Measurements on Lu2O3 (Ia-3) find a volume of 14.04 Å³/atom (diffraction). LDA gives Lu2O3 (space group Ia-3) a V/N of 13.3 Å3/atom.
In the lab, CsMnBr3 (P63/mmc) shows a volume of 32.76 Å³/atom (diffraction). r2SCAN+U+rVV10 gives cesium manganese bromide (space group P6$_3$/mmc) a V/N of 31.9 Å3/atom.
Experiment gives SrO (Fm-3m) a volume of 17.19 Å³/atom (298 K, diffraction). revTPSS predicts that rock salt strontium oxide (space group Fm$\bar{3}$m) has a V/N of 17.3 Å3/atom.
Measurements on AgSbO3 (Fd-3m) find a volume of 13.44 Å³/atom (298 K, diffraction). r2SCAN+D4 predicts that cubic pyrochlore silver antimonate has a V/N of 13.5 Å3/atom.
In experiments on CaAl2Si2O7(OH)2·H2O (Cmcm), the volume is 8.88 Å³/atom (295 K, diffraction). AM05 gives lawsonite (CaAl$_2$Si$_2$O$_7$(OH)$_2$·H$_2$O) (space group Cmcm) a V/N of 8.9 Å3/atom.
In experiments on LaRhO3 (Pnma), the volume is 12.43 Å³/atom (294 K, diffraction). r2SCANh predicts that orthorhombic lanthanum rhodate has a V/N of 12.4 Å3/atom.
OFR2 gives bismuth cadmium sulfide (Bi$_2$CdS$_4$) (space group C2/m) a V/N of 24.2 Å3/atom.
Experiment gives NbC (Fm-3m) a volume of 11.16 Å³/atom (diffraction). r2SCAN-L gives rock salt niobium carbide (space group Fm$\bar{3}$m) a V/N of 11.3 Å3/atom.
In experiments on Cu3SbSe4 (I-42m), the volume is 22.59 Å³/atom (diffraction). BEEF-vdW predicts that Cu$_3$SbSe$_4$ (space group I$\bar{4}$2m) has a V/N of 24.1 Å3/atom.
Experimentally, Ba2InSbSe5 (Cmc21) has a volume of 29.56 Å³/atom (153 K, diffraction). HSEsol gives Ba$_2$InSbSe$_5$ (space group Cmc2$_1$) a V/N of 29.3 Å3/atom.
When Tl2O (R-3m) is measured, the volume is 22.51 Å³/atom (diffraction). revPBE+D3 gives thallium(I) oxide (space group R$\bar{3}$m) a V/N of 23.2 Å3/atom.
Measurements on PdGa (P213) find a volume of 14.68 Å³/atom (295 K, diffraction). MACE-MPA-0 (a learned potential that was trained on PBE), at its own relaxed structure and not DFT's predicts that FeSi-type PdGa has a V/N of 15.2 Å3/atom.
In the lab, Tl2Hg3S4 (C2/c) shows a volume of 25.07 Å³/atom (293 K, diffraction). vdW-DF2 predicts that Tl2Hg3S4 (space group C2/c) (remark: it relaxed far from the starting structure) has a V/N of 31.8 Å3/atom.
In the lab, Ag3CuS2 (I41/amd) shows a volume of 18.41 Å³/atom (diffraction). GGA-PBE gives jalpaite Ag$_3$CuS$_2$ a V/N of 19.2 Å3/atom.
Experimentally, La3CuO2S3 (Pnma) has a volume of 19.20 Å³/atom (diffraction). GGA-PBE predicts that La3CuO2S3 (space group Pnma) has a V/N of 19.4 Å3/atom.
When FePS3 (C2/m) is measured, the volume is 19.73 Å³/atom (diffraction). GGA-PBE predicts that iron phosphorus trisulfide (space group C2/m) has a V/N of 22.5 Å3/atom.